First-principles data

tetragonal CuMg4Rh [No. 123] was studied in r2SCAN meta-GGA, where its resistivity times mean free path, ρλ (along c) equals 15.43 10⁻¹⁶ Ω m².
Rh3P3I5Cl [P31m] was studied in DFT-LDA, where its shear modulus (Hill average) equals 19.23 GPa, its Young's modulus (Hill average) equals 50.49 GPa, its highest zone-centre vibration of the computed cell equals 452.9 cm⁻¹, its energy of mixing from RhPCl2 and RhPI2 in the P3m1 structure equals 15.01 meV/atom and its Poisson's ratio (Hill average) equals 0.313.
Within r2SCAN-L, tetragonal MoNbPt6Zn4 [No. 139] is found to have a calculated band gap of 0.00 eV.
Within HSE06 hybrid DFT, tetragonal CuRh2Sc [No. 123] is found to have a calculated band gap of 0.00 eV.
Within r2SCAN-L, orthorhombic CHfNZr [No. 25] is found to have a density of states within about 0.2 eV of the Fermi level of 0.422 states/eV per atom.
hexagonal NW3 [No. 182] was studied in HSEsol, where its calculated band gap equals 0.00 eV.
orthorhombic AgNi2PdSn2 [No. 65] was studied in r2SCAN meta-GGA, where its energy of formation equals -0.10 eV/atom.
Within HSE06+D3(BJ), hexagonal SSeTi [No. 186] (in the unit cell of SnSSe) is found to have a lowest optical phonon at the zone centre (negative if imaginary) of 21.28 cm⁻¹.
Within r2SCAN meta-GGA, anticotunnite lithium oxide (+1% [010] uniaxial strain) is found to have a volume of 7.6 Å³/atom. As measured, unstrained Li2O (Fm-3m) has a volume of 8.23 Å³/atom (diffraction).
Within HSE06 hybrid DFT, hP12-tungsten diboride [No. 194] (remark: without LO-TO splitting) is found to have a top optical phonon of 925 cm-1.
Within r2SCAN meta-GGA, tetragonal ordered Hf0.5Zr0.5Mo [No. 123] (in the unit cell of HfTaMo2) is found to have a calculated band gap of 0.00 eV.
trigonal N2SZr2 [No. 164] (-0.8% [0001] uniaxial strain) was studied in M06-2X, where its calculated band gap equals 3.99 eV. As measured, N2SZr2 (P63/mmc) has an optical gap of 2.9 eV (film, nanostructure, 99 nm, ellipsometry).
monoclinic C3GeSi3Sn5 [No. 8] (+2% (010) biaxial strain) was studied in PBEsol+D3(BJ), where its density of states within about 0.4 eV of the Fermi level equals 0.137 states/eV per atom.
Within PBE0, LiHg2BSe4 [I-4] (+3% biaxial strain in the (001) plane, other dimensions held) is found to have a lowest optical phonon at the zone centre (negative if imaginary) of 32.08 cm⁻¹.
hexagonal AgIrMg4Sn2 [No. 187] was studied in LAK, where its density of states within about 0.2 eV of the Fermi level equals 0.208 states/eV per atom.
Within LDA (VWN), AuAg2 [C2/m] is found to have a calculated band gap of 0.00 eV.
tetragonal Bi2CdCs2Sr [No. 115] was studied in SevenNet-l3i5 (machine-learned potential) (remark: without LO-TO splitting), where its top optical phonon equals 106 cm-1.
NiPt [R-3m] (on the lattice of RuPt) was studied in r2SCAN meta-GGA (remark: without LO-TO splitting), where its top optical phonon equals 218 cm-1.
Within r2SCAN+D3(BJ)-ATM, brookite titanium dioxide [No. 61] (shear strain of +6.75% between the [100] and [001] directions) is found to have an energy relative to the unstrained cell of 16.79 meV/atom and a shear stress of 7.426 GPa.
orthorhombic tantalum(V) nitride [No. 63] (+2.25% (010) biaxial strain) was studied in r2SCAN meta-GGA, where its lattice constant a equals 3.960 Å, its lattice constant b equals 10.07 Å, its lattice constant c equals 10.53 Å, its density equals 9.691 g/cm³, its mean distance to the nearest neighbour equals 2.004 Å and its shortest distance from N to its first shell of neighbours equals 1.941 Å. Experiment gives Ta3N5 (Cmcm) a = 3.893, b = 10.264, c = 10.264 Å (diffraction, on the paper's own axes). Experiment gives unstrained Ta3N5 (Cmcm) a density of 9.85 g/cm³.
Within DFT (PBEsol), tetragonal LiNSeSr2 [No. 123] is found to have a bulk modulus of 55 GPa.
Within DFT (PBEsol), MgZn2O3 [I4/mmm] (at 6 GPa) is found to have a calculated band gap of 1.65 eV. In experiments on MgZn2O3 (alloy, P63mc), the band gap is 3.99 eV (film, optical transmission).
tetragonal CuPS3 [No. 136] ([001] axis strained by +3.6%, remaining dimensions unchanged) was studied in r2SCAN+D4 (remark: without LO-TO splitting), where its top optical phonon equals 563 cm-1.
Within MACE-MPA-0 (machine-learned potential), tetragonal Al3Cu2Mg [No. 123] (remark: doubtful: it relaxed to a cell whose proportions differ from the given one's by over 8%; without LO-TO splitting) is found to have a top optical phonon of 258 cm-1.
triclinic Al2Se3TeZn [No. 1] was studied in DFT (PBEsol), where its energy of formation equals -0.69 eV/atom.
tetragonal HfS4Sr2 [No. 139] was studied in r2SCAN meta-GGA (remark: doubtful), where its mean electron mass equals 0.24 m_e.
Within DFT (PBEsol), tetragonal CdFr2H4 [No. 139] (remark: doubtful: two programs disagree under PBEsol) is found to have a lowest optical phonon at the zone centre (negative if imaginary) of -58.68 cm⁻¹.
Within DFT (PBEsol), wurtz-stannite Cu2MgS4Si (-1.2% (010) biaxial strain) is found to have an energy relative to the unstrained cell of 2.178 meV/atom and a mean in-plane stress, positive in tension of -1.584 GPa.
Within HSE06 hybrid DFT, AlTaW4 [Cmmm] is found to have a lowest optical phonon at the zone centre (negative if imaginary) of 121.7 cm⁻¹.
Within HSE06 hybrid DFT, tetragonal Br4ClCs2ITi [No. 107] is found to have a calculated band gap of 2.26 eV.
Within SCAN, monoclinic SbSiTe3 [No. 11] (remark: doubtful: it includes the strain energy of another functional's geometry) is found to have an energy of formation of 0.05 eV/atom.
Ba2ReH7 [Cm] (+0.8% biaxial strain in the (001) plane) was studied in HSE06 hybrid DFT, where its calculated smallest direct gap equals 2.657 eV.